| formula | symmetry | system | measured | method | remark | result |
|---|---|---|---|---|---|---|
| SiF4 (silicon tetrafluoride) | I-43m | - | - | vdW-DF-cx | - | bulk modulus B0 8 GPa |
| TiW5Ta | Fmm2 | - | - | EAM (force field) | - | V/N 16.4 Å^3/atom |
| CaNiF6 | R-3 | - | - | r2SCAN+rVV10 | doubtful | effective mass of electrons 4.56 mₑ |
| GaInMgSiO6 | R3 | - | - | r²SCAN | - | formation energy from the elements -2.46 eV per atom |
| AlInY2N4 | C2/m | - | - | r²SCAN | - | mean distance between the indium site and the 6 closest atoms 2.336 Å |
| Ni3Mn3Fe | R3m | - | - | MN15-L | - | average DOS within approximately ±0.2 eV of the Fermi level 1.437 states/eV per atom |
| MgCd3S2Se2 | R3m | - | - | HSE | - | formation energy from the elements -0.92 eV per atom |
| RuNi2Pt12 | I4/m | - | - | GGA-PBEsol | - | theoretical density 19.73 g/cm³; average nearest-neighbor distance ⟨dNN⟩ 2.704 Å; lattice constant a 6.103 Å; lattice parameter c 11.57 Å; mean distance between the ruthenium site and the 12 closest atoms 2.725 Å |
| In4Au3AgO8 | Imm2 | - | - | HLE17 | - | theoretical energy band gap 0.60 eV |
| alpha-Ta2C | P-3m1 | - | band gap 0 eV (a metal, no gap) | LDA | - | theoretical energy band gap 0.00 eV |
| CaSr2NAs | Imma | - | - | LDA | doubtful: the gap is so narrow that the bands may be inverted | effective mass of electrons 0.12 mₑ |
| HgBe2SSe2 | Cmc21 | - | - | SevenNet-l3i5 (machine-learned potential) | - | Voigt–Reuss–Hill shear modulus 29.44 GPa; polycrystalline Young's modulus (Hill) 77.00 GPa; Poisson's ratio νH in the Hill approximation 0.308; polycrystalline longitudinal sound velocity 4.315 km/s; isotropic aggregate VS 2.274 km/s; Debye characteristic temperature from elastic data 279.5 K |
| NbRb2I6 | Fm-3m | - | - | GGA-PBEsol | - | V/N 39.4 Å^3/atom |
| C3H12AlN | R3m | - | - | rVV10 | doubtful | orientationally averaged effective hole mass (harmonic average) 3.189 mₑ |
| NiIn2Co5 | R3m | (10-10) biaxial strain, ε = +2% | - | r²SCAN | - | magnetic moment per atom 1.23 Bohr magnetons per atom |
| InNi2Y | P63/mmc | - | - | r²SCAN | - | lattice constant a 4.370 Å; lattice parameter c 8.532 Å; theoretical density 7.556 g/cm³; average nearest-neighbor distance ⟨dNN⟩ 2.660 Å |
| HfZr6In | Amm2 | -1.6% uniaxial strain along [001] | - | GGA-PBEsol | - | average DOS within approximately ±0.4 eV of the Fermi level 1.210 states/eV per atom; strain-induced change in total energy 1.688 meV per atom; σ (uniaxial, tension positive) -1.726 GPa |
| Ga2Al3N5 | Imm2 | +6.75% shear strain between [001] and [100] | Al0.6Ga0.4N (alloy, wurtzite, P63mc): band gap 4.72 eV (film, 295 K, optical transmission) | DD-RSH-CAM | - | theoretical smallest valence-to-conduction band gap at the same k-point 4.885 eV |
| Co3FeB4 | Pmm2 | - | - | GGA-PBEsol | - | magnetic moment per atom 0.07 Bohr magnetons per atom |
| Mn2CuGa | P4/mmm | - | - | PBEsol+DMFT | - | theoretical energy band gap 0.00 eV |
| HgFr4P2 | R-3m | - | - | GGA-PBEsol | - | Debye characteristic temperature from elastic data 96.19 K |
| ZnPdIrCa2 | Imm2 | - | - | vdW-DF2 | doubtful: it includes the strain energy of another functional's geometry | formation energy from the elements -0.74 eV per atom |
| Y3Ru2Zn4 | C2/m | - | - | vdW-DF3-opt1 | - | theoretical energy band gap 0.00 eV |
| HfGeN2O | I4mm | - | - | r²SCAN | - | orientationally averaged effective hole mass (harmonic average) 0.628 mₑ; Voigt–Reuss–Hill shear modulus 36.55 GPa; polycrystalline Young's modulus (Hill) 101.8 GPa; elastic stiffness constant C11 181.1 GPa; elastic stiffness constant C12 173.7 GPa |
| Bi2Zn2Ba | I4/mmm | - | - | HSE | - | average DOS within approximately ±0.2 eV of the Fermi level 0.216 states/eV per atom |
| Mn2HfPb3O9 | P-3m1 | - | - | r²SCAN | - | orientationally averaged effective hole mass (harmonic average) 0.586 mₑ; maximum local spin moment 2.723 μB |
| InGa5P3Sb3 | P3m1 | - | - | PET-OMat-S (machine-learned potential) | - | elastic stiffness constant C44 25.59 GPa; Poisson's ratio νH in the Hill approximation 0.268; hardness (Vickers, empirical estimate) 4.210 GPa; polycrystalline longitudinal sound velocity 4.257 km/s; isotropic aggregate VS 2.398 km/s; Debye characteristic temperature from elastic data 267.1 K |
| TaScBa2O6 | P4/mmm | -1.5% [001] uniaxial strain | - | GGA-PBEsol | - | strain-induced change in total energy 2.650 meV per atom; σ (uniaxial, tension positive) -3.939 GPa |
| C28H20F4N6 | P21/m | under 1.5 GPa pressure | - | rVV10 | - | lowest q = 0 optical phonon frequency ν_opt (minus sign if imaginary) 20.54 cm^-1 |
| TiCoNi2 | P4/mmm | - | - | SevenNet-0 (machine-learned potential) | - | elastic stiffness constant C44 70.23 GPa; Poisson's ratio νH in the Hill approximation 0.362; polycrystalline longitudinal sound velocity 5.711 km/s; isotropic aggregate VS 2.659 km/s; Debye characteristic temperature from elastic data 392.7 K |
| GaMn3 | P63/mmc | under 2 GPa pressure | GaMn3 (D022, I4/mmm) at ambient pressure: saturation moment per atom 0.26 μB | rSCAN | not the ground state | magnetic moment per atom 1.46 Bohr magnetons per atom |
| KRb2I3Br6 | C2/m | - | - | HSE | - | theoretical smallest valence-to-conduction band gap at the same k-point 2.944 eV |